- monoclinic HfZr2Ti2N5 in Cm, C incorporated on the N sublattice (next to 1 Hf, 1 Ti and 4 Zr), substituted fraction x = 1/15: MACE-MPA-0 (machine-learned potential) substitution energy 1.35 eV
- monoclinic LaGdY10 in Cm: SevenNet-0 (machine-learned potential) formation energy 0.00 eV/atom
- YPbPS, (110) film, thickness ≈ 12 Å, indices referred to the ordered cell, Bi substituted for the outermost Y: GGA-PBEsol work function 3.78 eV
- rhombohedral Bi2Te2Se in R-3m, sheet, 1-layer: r²SCAN electron affinity 4.37 eV
- SnGeSe2 in P21/m, sheet, 1 layer: DFT-LDA hole mass (harmonic mean over directions) 0.195 m_e
- monoclinic SnGeSSe in P21/m: rev-vdW-DF2 computed smallest direct gap 0.932 eV
- trigonal selenium in P3121, neutral interstitial H atom, 27-atom supercell at -1% (0001) epitaxial strain: GGA-PBEsol largest shift of a host atom 0.318 Å
- half-Heusler MnPtSb: r²SCAN density of states within about 0.4 eV of the Fermi level 0.319 states/eV per atom, spin polarisation near the Fermi level 45.41 %, largest spin moment on one atom 4.114 μB; vs measured: ordered moment 4.02 μB (half-Heusler, for Mn, spin moment only, XMCD sum rules)
- wurtzite CdTe in P63mc, (10-10) surface, 15.7 Å film: HSE06@PBE computed band gap 1.93 eV; vs measured: CdTe (P63mc): band gap 1.47 eV (film, UV-Vis absorption)
- Zr8SiCN6 in C2/m: AM05 density of states within about 0.4 eV of the Fermi level 0.321 states/eV per atom
- SrAlGa3 in I-4m2: PET-OMat-S (machine-learned potential) volume 21.7 Å³/atom
- orthorhombic WMo3C4 in Imm2: MACE-MPA-0 (machine-learned potential) bulk modulus 394 GPa
- hexagonal magnesium sulfide in P63mc: DFT-LDA lattice constant a 3.972 Å, lattice constant c 12.84 Å
- tetragonal ZrTi2N3 in I4/mmm, neutral missing Ti atom, 30-atom supercell, referenced to the pure elements: PET-OMat-S (machine-learned potential) formation energy 2.76 eV
- orthorhombic SnGeO4 in Cmmm, Sb incorporated on the Ge sublattice, substituted fraction x = 1/4: PET-OMat-S (machine-learned potential) substitution energy 1.02 eV
- tetragonal CsKY2Cd2N4 in I-42m: r²SCAN volume 23.8 Å³/atom
- CsAuBr3 perovskite in I4/mmm, (100) surface, 7.9 Å film: revTPSS (remark: doubtful: it includes the strain energy of another functional's geometry) surface energy 0.08 J/m2
- orthorhombic PtNiAl2 in Pmn21: GGA-PBE volume 14.1 Å³/atom
- monoclinic PdAg2 in C2/m: GGA-PBEsol shortest distance between two atoms 2.805 Å
- (0 1 0)-oriented orthorhombic TiGeO4 surface in Cmmm, 9.6 Å thick: r2SCAN+rVV10 (remark: doubtful: it includes the strain energy of another functional's geometry) surface energy 1.54 J/m2
- trigonal HfSnS4 in P-3m1, As incorporated on the S sublattice (next to 3 Hf), substituted fraction x = 1/16: PBE+D3(BJ) lattice constant a 3.641 Å, lattice constant c 11.40 Å, mean distance from the doped site to its 3 nearest neighbours 2.690 Å, change in volume per atom -1.100 %
- tetragonal SnSi4Ge5 in I-4m2: GFN1-xTB (tight binding) computed widest gap near the Fermi level 0.269 eV, computed gap between filled and empty levels 0.269 eV
- (1 1 0)-oriented tetragonal GaAlN2 surface in P4/mmm, 10.3 Å thick: BLYP ionization energy 4.05 eV
- monoclinic Mo3ReS6Se2 in Cm: r2SCAN+rVV10 density of states within about 0.4 eV of the Fermi level 0.219 states/eV per atom
- (1 1 0)-oriented tetragonal Fe2CoPd surface in P4/mmm, 5.7 Å thick: DFT-LDA work function 5.07 eV
- InGaSe2 in P3m1, sheet, 4 layers: PBE+D3(BJ) electron affinity 4.76 eV
- SnSi4C2Ge3 in Cm, Bi substituting for Ge (site 3 of 3), 1 in 9: r2SCAN+D3(BJ)-ATM density of states within about 0.4 eV of the Fermi level 0.087 states/eV per atom
- NbMo2, (10-10) film, around 12 Å thick, {211} surface in the parent cubic setting, substitutional Re on the outermost Mo sites: DFT-LDA (remark: doubtful) density of states within about 0.2 eV of the Fermi level 0.798 states/eV per atom
- ZrTiP2Cl2, Bi substituting for Ti in a sheet, 1 in 6: r2SCAN+D3(BJ) (remark: doubtful) ionization energy 5.90 eV
- Nb2CN in Pmmn, neutral C-on-N antisite, 32-atom cell: r²SCAN density of states within about 0.4 eV of the Fermi level 0.372 states/eV per atom
- (0 1 0)-oriented orthorhombic MnFe3 surface in Cmmm, 3.9 Å thick: GGA-PBEsol (remark: doubtful) net magnetic moment 1.65 μB/atom
- (10-10)-oriented trigonal YAl2N3 surface in P-3m1, 5.4 Å thick: GGA-PBEsol computed band gap 0.00 eV